Calculated properties

Compound, Space group, System, Method, Mean atomic volume [Å³/atom], expt.
Sn3Ge4Si3, Cm, -0.8% biaxial strain in the (100) plane, DFT-PBE, 25.9, -
ordered Ge1.5Si1.5N4, R-3m, biaxially strained by +1.5% in the (0001) plane, DFT-PBE, 9.6, -
Ge4NiRu, R-3m, biaxially strained by +2% in the (11-20) plane, SevenNet-0 (machine-learned potential), 16.7, -
hexagonal GeSb4Te7, -, -, PBE+D2, 31.0, -
In, Fm-3m, -, DFT (LDA), 24.9, In (I4/mmm): volume 26.02 Å³/atom (diffraction)
GaAlO3, Cm, +1% biaxial strain in the (100) plane, PET-OMat-S (machine-learned potential), 10.4, -
Mg5Au, R32, -, EAM (force field), 21.3, -
ordered BaHf0.5Zr0.25Ti0.25O3, I4mm, uniaxial strain ε = -0.5% along [100], PET-OMAD-S (machine-learned potential), 13.9, -
Ni6SbTe2, I4mm, +2% biaxial strain in the (110) plane, DFT (LDA), 14.7, -
CoCuAl, F-43m, -, DFT (r2SCAN), 14.2, -
R8 Ge, R-3, biaxially strained by -2.25% in the (11-20) plane, PET-OMat-S (machine-learned potential), 21.0, unstrained Ge (Fd-3m): volume 22.63 Å³/atom (diffraction)
ordered Si3.5Ge1.5C2, R3m, biaxially strained by -1.5% in the (0001) plane, DFT-PBE, 13.9, -
CoFe7, Cmmm, -, MEAM (force field), 11.7, -
LaLuO3, P3m1, -, MACE-MPA-0 (machine-learned potential), 14.6, -
CdI2-type HfS2, -, biaxially strained by +1% in the (0001) plane, PBE+D3(BJ), 21.9, -
bridgmanite (MgO3Si), -, -, PET-MAD-S 1.6 (machine-learned potential), 8.1, volume 8.13 Å³/atom (diffraction)